When hexagonal GaS (+3.6% shear strain between [1-100] and [0001]) is calculated with LDA, the theoretical smallest direct gap is 1.466 eV. In experiments on unstrained GaS (hexagonal, P63/mmc), the smallest direct gap is 3.05 eV.
We ran AM05 on InMnGaF6 (P312) and found that its directionally averaged hole effective mass (harmonic mean) is 3.772 m0 and its max. atomic spin moment ms is 4.601 μB.
We ran PBEsol+D3 on MgPb3O4 (#215) and found that its me* is 0.79 m0.
When Ba4Hf3PbO12 (#123) is calculated with mBJ, the directionally averaged hole effective mass (harmonic mean) is 0.620 m0.
When Zn4InGaO7 (#194) (+2.4% biaxial strain in the (0001) plane) is calculated with PBEsol, the total energy per atom referenced to zero strain is 10.39 meV per atom and the avg. in-plane stress (+ = tension) is 5.672 GPa.
We ran r²SCAN on Li2HgSe2 (I4/mmm) and found that its volume per atom is 24 A^3/atom.
We ran LDA on Nb4Rh4Bi3Sb (#215) (remark: doubtful) and found that its E_form is -0.1 eV/atom.
We ran r²SCAN on TeO2 (#5) (+3% biaxial strain in the (100) plane, other dimensions held) (remark: without LO-TO splitting) and found that its highest Γ-point phonon frequency is 780 cm-1. In experiments on TeO2 (P41212), the highest zone-centre phonon is 786 cm⁻¹ (at 85 K, by Raman scattering, on a single crystal).
When CsTlSnCl5Br (#44) is calculated with PBEsol, the ⟨ε∞⟩ is 3.487 and the long-wavelength index of refraction (isotropic average) is 1.867.
When Ba2Pd2Ag (C2/m) is calculated with HSE06, the average DOS within approximately ±0.4 eV of the Fermi level is 0.374 states/eV per atom and the highest Γ-point phonon frequency of the simulation cell is 126.2 cm-1.
We ran r²SCAN on Pd4Zn2InSn (P4/mmm) and found that its E_form is -0.5 eV/atom.
When SrRhGa6 (P4/mmm) is calculated with PET-MAD-S 1.6 (machine-learned potential), the E_form is -0.5 eV/atom.
We ran optB88-vdW on V4N3 (#139) (on the lattice of Nb4N3) and found that its average DOS within approximately ±0.2 eV of the Fermi level is 1.073 states/eV per atom.
We ran PET-OMat-S (machine-learned potential) on Zn3PI3 (#6) (-2.4% uniaxial strain along [100]) and found that its total energy per atom referenced to zero strain is 3.050 meV per atom and its stress along the uniaxial loading direction (positive for tension) is -1.318 GPa.
When NaGaPH (#156) is calculated with PET-MAD-S 1.6 (machine-learned potential), the compression modulus is 41 GPa.
We ran HSE06 on In4PN2Sb (#115) and found that its average DOS within approximately ±0.2 eV of the Fermi level is 0.198 states/eV per atom.